Simulation summary

calcite-type iron borate was studied in DFT (PBEsol), where its formation enthalpy equals -1.87 eV atom⁻¹. ClMn₂Sb [P3m1] (fixed Mn₂AsCl cell) was studied in r²SCAN+rVV10, where its density of states N(E) averaged over approximately EF ± 0.2 eV equals 0.414 states/eV per atom, its average vF equals 3.696 10⁵ m/s, its spin polarization near the Fermi level equals -35.48 % and its highest spin moment of any atom equals 4.214 μ_B. AsGa₂In₂P₃ [Pmm2] (+2% strain along the [100] axis, no transverse cell relaxation) was studied in DFT (PBEsol), where its computed minimum direct energy gap equals 0.487 eV. Within DFT (r2SCAN), Ba₃HfO₉Ti₂ [P4/mmm] (remark: doubtful: it includes the strain energy of another functional's geometry) is found to have a formation enthalpy of -3.50 eV atom⁻¹. As measured, GaP (F-43m) at ambient pressure has a volume of 20.24 Å³/atom (diffraction). Within r²SCAN+D3(BJ), GaP (gallium phosphide) [R3̄m] (external pressure of 4 GPa) is found to have a V/N of 19.5 Å^3/atom. Within DFT (PBE), Ag₂PSe [R3̄m] is found to have a density of states N(E) averaged over approximately EF ± 0.2 eV of 0.512 states/eV per atom and an average vF of 6.611 10⁵ m/s. Experiment gives unstrained FeAl (Pm-3m) a volume of 12.32 Å³/atom (diffraction). Within CHGNet 0.3.0 (machine-learned potential), CsCl-type iron monoaluminide (+1.2% biaxial strain parallel to (001)) is found to have a V/N of 11.9 Å^3/atom. Within MACE-MPA-0 (machine-learned potential), BaO₆Zr₃ [P4/mmm] is found to have a formation enthalpy of -2.85 eV atom⁻¹.